| compound | space group | case | functional | remark | result | experiment |
|---|---|---|---|---|---|---|
| TaSbO₅ | No. 6 | - | PBEsol | - | direction-averaged hole mass m_h (harmonic mean) 1.973 mₑ; modulus of rigidity (Hill average) 68.09 GPa; VRH Young's modulus 181.5 GPa; Poisson's ratio (Voigt–Reuss–Hill average) 0.333; v_L (polycrystal) 6.414 km s⁻¹ | - |
| SrScCu10 | P6/mmm | - | PBE | - | crystallographic density D_x 6.992 g/cm^3; average nearest-neighbor distance ⟨d_NN⟩ 2.568 angstrom; a 5.074 angstrom; c-axis length 8.182 angstrom; average of the 18 shortest interatomic distances from the Sc site 3.132 angstrom | - |
| WMoP3Sb | Cm | - | r²SCAN | - | DOS near E_F (about ±0.2 eV) 0.160 states/eV per atom | - |
| CaF2-type CoSi₂ | - | - | PET-OMAD-S (machine-learned potential) | without LO-TO splitting | highest phonon wavenumber at q = 0 (without LO–TO splitting) 340 cm⁻¹ | - |
| ordered InP₀.₅As₀.₅ | No. 115 | uniaxial strain ε = +2.25% along [001] | B3LYP | - | theoretical E_g^dir 0.993 eV | - |
| Tb-Fe-Al compound TbFe₅Al₇ | No. 44 | - | PBE | - | a 5.014 angstrom; length of lattice vector b 8.664 angstrom; c-axis length 8.656 angstrom | - |
| Mg-Au-In compound Mg₂AuIn | No. 25 | - | PET-OMat-S (machine-learned potential) | - | mean atomic volume 21 Å³/atom | - |
| Sb2SeTe2 | - | sheet | PBEsol | without LO-TO splitting | highest phonon wavenumber at q = 0 (without LO–TO splitting) 186 cm⁻¹ | - |
| Ag2AlGaSe4 | I-4 | - | PBEsol | - | mean atomic volume 25 Å³/atom | - |
| cadmium copper oxide Cd₃Cu₅O₈ | No. 44 | - | LDA | doubtful: it includes the strain energy of another functional's geometry | formation enthalpy -0.7 eV per atom | - |
| Hg3S2Se | C2 | - | PBE+D3(BJ) | - | formation enthalpy -0.2 eV per atom | - |
| AgNiAsCl | R3m | +0.8% biaxial strain in the (0001) plane | PBEsol | - | mean atomic volume 18 Å³/atom | - |
| WMoSe4 | P-3m1 | at 1.5 GPa | GFN1-xTB (tight binding) | - | mean atomic volume 19 Å³/atom | - |
| bismuth iron aluminum oxide Bi₂FeAlO₆ | No. 146 | - | PBE | - | theoretical bandgap energy 1.0 eV | - |
| WTeO₆ | No. 148 | - | PBE | - | mean atomic volume 13 Å³/atom | - |
| Ni-Sn-Bi compound Ni₃Sn₂Bi₂ | No. 12 | (001) in-plane biaxial strain of +1.5% | r²SCAN | - | DOS near E_F (about ±0.2 eV) 0.440 states/eV per atom; strain-induced change in total energy 3.435 meV per atom; mean in-plane stress (negative in compression) 1.974 GPa | - |
| Mn3SnC | R-3m | - | LDA | - | DOS near E_F (about ±0.4 eV) 0.939 states/eV per atom; largest local spin magnetic moment μ_spin 1.398 Bohr magnetons | Mn3SnC (Pm-3m): ordered moment 2.3 μB (for Mn, give or take 0.1, the larger of two different Mn moments, at 6 K, by neutron diffraction, on a powder) |
| monoclinic ZrO2 | P21/c | - | PW91 | doubtful: it includes the strain energy of another functional's geometry | total energy relative to the CaF₂-type structure -66.91 meV per atom | - |
| RuWO5 | P4/nmm | - | r²SCAN | doubtful: it includes the strain energy of another functional's geometry | formation enthalpy -1.5 eV per atom | - |
| yttrium niobium oxide YNbO₄ | No. 13 | (001) in-plane biaxial strain of +2.4% | PBEsol | - | mean atomic volume 12 Å³/atom | unstrained YNbO4 (C2/c): volume 12.22 Å³/atom (diffraction) |
| GeTe₂ | No. 137 | - | r²SCAN+rVV10 | doubtful: it includes the strain energy of another functional's geometry | formation enthalpy 0.0 eV per atom | - |
| EuAu3Si | P4/nmm | - | PBE+U | - | net magnetization 0.0 μ_B/atom | - |
| lead tin titanium oxide Pb₂SnTiO₆ | No. 25 | - | PBEsol | - | mean atomic volume 13 Å³/atom | - |
| strontium iron tantalum oxide Sr₂FeTaO₆ | No. 123 | - | PBEsol | - | formation enthalpy -2.7 eV per atom | - |
| alpha-PbO2-type SnO2 | Pbcn | - | PBE | - | theoretical E_g^dir 0.602 eV | SnO2 (Pbcn): band gap 3.74 eV (film, optical transmission) |
| palladium nickel silicide Pd₂NiSi₆ | No. 71 | - | SevenNet-l3i5 (machine-learned potential) | - | K_0 140 GPa | - |
| sodium lanthanum hafnium oxide NaLaHf₂O₆ | No. 121 | - | SevenNet-l3i5+D3(BJ) (machine-learned potential) | without LO-TO splitting | highest phonon wavenumber at q = 0 (without LO–TO splitting) 818 cm⁻¹ | - |
| Hf₂TiGeO₈ | No. 3 | +1.5% [001] uniaxial strain, lateral dimensions fixed | PBE | - | theoretical bandgap energy 3.0 eV | - |
| hcp Tc | P63/mmc | - | r²SCAN | - | theoretical bandgap energy 0.0 eV | band gap 0 eV (a metal, no gap) |
| BAlP₂ | No. 156 | - | MS2 | - | average electron effective mass 0.30 mₑ | - |
| Ti5TaC4 | P3m1 | - | PET-OMat-S (machine-learned potential) | without LO-TO splitting | highest phonon wavenumber at q = 0 (without LO–TO splitting) 666 cm⁻¹ | - |
| Rb2HI | P4/mmm | at 1 GPa | PBEsol | doubtful | average electron effective mass 0.44 mₑ | - |